DFT results

r²SCAN predicts that Li2ZnIn2O5 (space group Cm) has a V/N of 10.6 Å3/atom.
r²SCAN predicts that the (110) CaLuPt<sub>2</sub> surface (space group Fm-3m, No. 225) has a work function Φ of 3.10 eV.
r²SCAN predicts that CuGa2AsS2 (space group I-4m2) has a net magnetic moment μ of 0.00 μB/atom.
r²SCAN gives the (201) K<sub>7</sub>AgSc<sub>8</sub>Cl<sub>16</sub>F<sub>16</sub> surface (space group Fmm2, No. 42) an E<sub>surf</sub> of 0.39 J m-2.
Quantum ESPRESSO (PBE, equivalent core) gives the H–Si–Si–F surface dimer a shift in 2p binding energy of the Si atom on the left of 0.17 eV.
r²SCAN gives Pd<sub>2</sub>In<sub>3</sub>Sn (space group C222<sub>1</sub>, No. 20) a ΔE<sub>f</sub> of -0.45 eV per atom.
r²SCAN predicts that Ta<sub>4</sub>Hg<sub>2</sub>C<sub>3</sub> (space group P-3m1, No. 164) has a ΔE<sub>f</sub> of -0.46 eV per atom.
r²SCAN gives SrLaCu<sub>2</sub>O<sub>6</sub> (space group R32, No. 155) a net magnetic moment μ of 0.00 μB/atom.
r²SCAN gives Cs2Zn3S4 (space group Ibam) a net magnetic moment μ of 0.00 μB/atom.
r²SCAN predicts that Hf<sub>2</sub>PdPt<sub>5</sub> (space group P-62m, No. 189) has a V/N of 16.0 Å3/atom.
r²SCAN predicts that Hf<sub>3</sub>N<sub>4</sub> (space group P2<sub>1</sub>/m, No. 11) has a V/N of 13.6 Å3/atom. In the lab, Hf3N4 (I-43d) shows a volume of 10.75 Å³/atom (diffraction).
r2SCAN+rVV10 predicts that the point defect Vac<sub>Se</sub><sup>×</sup> in Tl<sub>3</sub>VSe<sub>4</sub> (space group I-43m, No. 217) (in the selenium-rich limit) has a ΔE<sub>f</sub> of 2.86 eV.
PBE predicts that the (11-20) AcNi<sub>2</sub> surface (space group P6/mmm, No. 191) (spin polarisation off) has a work function Φ of 3.25 eV.
r²SCAN gives Th<sub>4</sub>CuAl<sub>7</sub> (space group P-6m2, No. 187) a volumetric mass density of 7.07 g/cc, an energy above the lowest-energy combination of other phases of 14 meV per atom, an atomization energy per atom of 4.86 eV per atom and a density of states at the Fermi energy of 0.50 per eV per atom.
r²SCAN gives Hf<sub>2</sub>PdH<sub>2</sub> (space group I4/mmm, No. 139) a net magnetic moment μ of 0.00 μB/atom.
r²SCAN gives Tl<sub>2</sub>Re<sub>3</sub>Se<sub>6</sub> (space group C2/c, No. 15) a ΔE<sub>f</sub> of -0.51 eV per atom.
r2SCAN+rVV10 gives the (001) TlInCl<sub>6</sub> surface (space group C2, No. 5) a VBM depth below vacuum of 8.41 eV.
HSE06 predicts that YBiO<sub>2</sub>Cl<sub>2</sub> (space group P4mm, No. 99) has a calculated energy gap of 3.88 eV.
r2SCAN+rVV10 gives ScAu2Al (space group Fm-3m) a volumetric mass density of 11.14 g/cc, an energy above the lowest-energy combination of other phases of 25 meV per atom, an atomization energy per atom of 4.62 eV per atom and a density of states at the Fermi energy of 0.44 per eV per atom.
RPBE predicts that the (100) BiPdTe surface (space group P2<sub>1</sub>3, No. 198) has a RPBE-calculated oxygen adsorption energy ΔE_O* of 1.32 eV, a RPBE adsorption energy of OH of 0.60 eV and a ΔE_O* − ΔE_OH* from RPBE of 0.72 eV.
r2SCAN+rVV10, against HSE06's band edges gives interstitial H in Cd4SiS6 (space group Cc) a position of the defect's donor level below E<sub>CBM</sub> of 0.07 eV, an acceptor ionization energy of 2.51 eV and a depth of the defect's deepest level from the nearer band edge of 0.07 eV.
r2SCAN+rVV10 gives B19 TiAu martensite a volumetric mass density of 12.21 g/cc, an energy above the lowest-energy combination of other phases of -20 meV per atom, an atomization energy per atom of 4.84 eV per atom and a density of states at the Fermi energy of 0.76 per eV per atom.
HSE (33% exact exchange) predicts that 10^17.65 cm⁻³ Li-doped ZnTe from growth at 680 °C and anion share 1 has an acceptor ionization energy E<sub>A</sub> of 0.0447 eV.
r2SCAN+rVV10 gives the (101) surface of BaPdSn3 (space group I4mm) an E<sub>surf</sub> of 0.89 J m-2.
r2SCAN+rVV10 predicts that SrSc2Se4 (space group Cmcm) has a V/N of 24.5 Å3/atom.
r²SCAN gives Ac<sub>2</sub>SbTe (space group R-3m, No. 166) a V/N of 38.6 Å3/atom.
r²SCAN gives CaTm<sub>2</sub>S<sub>4</sub> (space group Imma, No. 74) an average surface energy of the equilibrium crystal shape of 0.60 J m-2, an area fraction of the dominant facet family in the Wulff shape of 68 %, a flatness of the Wulff polyhedron of 1.05, an elongation of the Wulff shape of 1.34, a sphericity of the Wulff shape of 0.85 and a ΔE<sub>f</sub> (5 nm particle) of -2.278 eV per atom.
r²SCAN predicts that Mg<sub>5</sub>SiAs<sub>2</sub> (space group R-3m, No. 166) has a calculated direct gap E<sub>g</sub>^dir of 1.37 eV.
r2SCAN+rVV10 predicts that the (010) CrB-type ThPt surface has a work function Φ of 2.86 eV.
r2SCAN+rVV10 predicts that alpha-LiIO<sub>3</sub> has a ΔE<sub>f</sub> of -1.05 eV per atom. In experiments on it, the formation enthalpy is -120.31 kcal/mol (298 K).
PBEsol gives strained In<sub>4</sub>As<sub>3</sub>P with ε = −2% an energy relative to the phase-separated binaries of 4.3 meV per atom.
HSE06 predicts that CsBCl<sub>4</sub> (space group Pnma, No. 62) has a calculated direct gap E<sub>g</sub>^dir of 7.25 eV.